DFT results

Crystal  Space group  System  experiment  Theory  Remark  Result
AuAlSe$_{2}$  No. 122  -  -  r2SCAN+D3(BJ)-ATM  doubtful  ⟨ε$_{∞}$⟩ 8.350; static refractive index n(0) averaged over directions 2.890
Mg2Hg2Se3Te  P3m1  +2% biaxial strain in the (0001) plane  -  SevenNet-l3i5+D3(BJ) (machine-learned potential)  without LO-TO splitting  highest-frequency Γ mode without LO–TO splitting 282 cm⁻¹
Ir4Mg3In5  P-43m  -  -  PET-OMat-S (machine-learned potential)  -  average volume per atom 21.4 Å³/atom
Ta6WPt  I4/mmm  -  -  DFT (LDA)  doubtful: it includes the strain energy of another functional's geometry  ΔH$_{f}$ -0.19 eV per atom
HfTa$_{2}$TiN$_{2}$  No. 6  -  -  SevenNet-l3i5 (machine-learned potential)  -  ΔH$_{f}$ -1.11 eV per atom
In$_{4}$C$_{2}$SSe  No. 82  -  -  DFT-HSE06  -  average volume per atom 21.3 Å³/atom
NaScOsH$_{6}$  No. 216  constrained to the NaLaOsH$_{6}$ lattice  -  HLE16  -  calculated energy gap 1.80 eV
CuZnAs  P63mc  -  -  PET-MAD-S 1.6 (machine-learned potential)  -  wavenumber of the lowest-lying optical phonon at the Brillouin zone centre (negative if imaginary) 30.06 cm⁻¹
GaAlN$_{2}$  No. 156  at p = 6 GPa  -  DFT-PBEsol  -  wavenumber of the lowest-lying optical phonon at the Brillouin zone centre (negative if imaginary) 178.8 cm⁻¹; directionally averaged lattice thermal conductivity κ$_{L}$ at room temperature 194.5 W/m·K; κ$_{ph}$(300 K) perpendicular to the c axis 224.2 W/m·K; mean phonon thermal conductivity κ$_{ph}$ at room temperature, excluding phonon-isotope scattering 212.8 W/m·K
scandium(III) selenide (Sc$_{2}$Se$_{3}$)  No. 12  -  -  DFT-r2SCAN  -  average volume per atom 24.3 Å³/atom
Si$_{3}$Ge$_{7}$  No. 160  under biaxial strain of -2% in the (0001) plane  -  DFT-HSE06  -  calculated lowest direct bandgap 1.380 eV; total energy per atom referenced to zero strain 11.40 meV per atom; average in-plane stress (tensile positive) -4.289 GPa
LiBa$_{4}$CuC$_{2}$O$_{10}$  No. 121  -  -  DFT-r2SCAN  -  wavenumber of the lowest-lying optical phonon at the Brillouin zone centre (negative if imaginary) 61.64 cm⁻¹; ⟨ε$_{∞}$⟩ 3.652; static refractive index n(0) averaged over directions 1.911
SnSi6C  P3m1  -  -  GFN1-xTB (tight binding)  -  wavenumber of the lowest-lying optical phonon at the Brillouin zone centre (negative if imaginary) -35.66 cm⁻¹
Ca$_{3}$CoC$_{4}$  No. 12  under biaxial strain of +1% in the (100) plane  -  DFT (LDA)  -  near-Fermi-level density of states (DOS, window half-width ≈ 0.2 eV) 0.300 states/eV per atom; total energy per atom referenced to zero strain 0.804 meV per atom; average in-plane stress (tensile positive) 0.882 GPa
Mg$_{2}$HgZn$_{5}$Se$_{8}$  No. 156  -  -  HISS  -  calculated energy gap 1.91 eV
PtTe  No. 166  under biaxial strain of -1.6% in the (0001) plane  PtTe (R-3m): highest zone-centre phonon 185.1 cm⁻¹ (film, Raman)  r2SCAN+D3(BJ)  without LO-TO splitting  highest-frequency Γ mode without LO–TO splitting 182 cm⁻¹
CdSnSeO$_{6}$  No. 149  -  -  DFT-PBEsol  doubtful  directional harmonic mean hole mass ⟨1/m$_{h}$*⟩⁻¹ 1.405 m_e
V$_{5}$Pd  No. 65  -  -  DFT-PBEsol  without LO-TO splitting  highest-frequency Γ mode without LO–TO splitting 291 cm⁻¹
Sc2Fe3Ir  R-3m  -  -  DFT-r2SCAN  doubtful  wavenumber of the lowest-lying optical phonon at the Brillouin zone centre (negative if imaginary) 153.2 cm⁻¹
Mg$_{2}$Cd$_{3}$SeTe$_{4}$  No. 160  under biaxial strain of +2.4% in the (10$\bar{1}$0) plane  -  DFT-HSE06  -  average volume per atom 34.1 Å³/atom
CdScSe$_{2}$  No. 166  -  -  HISS  without LO-TO splitting  highest-frequency Γ mode without LO–TO splitting 282 cm⁻¹
B1 aluminum nitride  -  ε$_{biax}$ = +1% in the (001) plane, all other strains zero  AlN (F-43m): smallest direct gap 5.93 eV (film, spectroscopic ellipsometry)  DFT-HSE06  -  calculated lowest direct bandgap 6.989 eV
WSSe  No. 187  strained +2.4% in shear between [1$\bar{1}$00] and [0001]  -  HSE06+D3  -  avg. NN distance r$_{NN}$ 2.452 Å; minimum first-shell coordination distance d$_{min}$ of S 2.403 Å; maximum first-shell bond length around sulfur 2.405 Å
Rh$_{3}$Au  No. 221  -  -  DFT-r2SCAN  -  calculated density 14.21 g/cm^3; avg. NN distance r$_{NN}$ 2.754 Å; lattice parameter a 3.895 Å; mean nearest-neighbour (NN) distance of gold for a coordination number of 12 2.754 Å; mean nearest-neighbour (NN) distance of rhodium for a coordination number of 12 2.754 Å
Zn$_{3}$SeTe$_{2}$  No. 9  -  -  DFT (LDA)  doubtful: it includes the strain energy of another functional's geometry  ΔH$_{f}$ -0.47 eV per atom
CrB-type vanadium monoboride  -  -  a = 3.059, b = 8.046, c = 2.971 Å (polycrystal, X-ray diffraction, on the paper's own axes), density 5.6 g/cm³ (specific gravity)  DFT-r2SCAN  -  lattice parameter a 3.030 Å; lattice parameter b 8.005 Å; c 2.957 Å; calculated density 5.718 g/cm^3; avg. NN distance r$_{NN}$ 2.005 Å; minimum first-shell coordination distance d$_{min}$ of B 1.787 Å
AlNi$_{2}$In  No. 194  -  -  DFT-PBEsol  -  C33 221.7 GPa; C44 72.54 GPa; Hill-averaged Poisson ratio 0.279; v$_{L}$ (polycrystal) 5.584 km s⁻¹; transverse sound velocity v$_{t}$ of the polycrystalline aggregate 3.090 km s⁻¹; θ$_{D}$^el 425.3 K
KBaBi  No. 216  -  -  PET-OMat-S+D3(BJ) (machine-learned potential)  -  ΔH$_{f}$ -0.65 eV per atom
Fe$_{2}$InPb  No. 44  -  -  PET-OMat-S (machine-learned potential)  -  average volume per atom 18.9 Å³/atom
BaIn$_{2}$PbCl$_{6}$  No. 146  -  -  WC  -  electron effective mass 1.31 m_e
MgCdZnTe3  P1  -  -  GW (G₀W₀@PBE)  -  calculated energy gap 2.41 eV
Ba$_{2}$Zn$_{2}$SnAs  No. 187  -  -  DFT-HSE06  doubtful: it includes the strain energy of another functional's geometry  ΔH$_{f}$ -0.66 eV per atom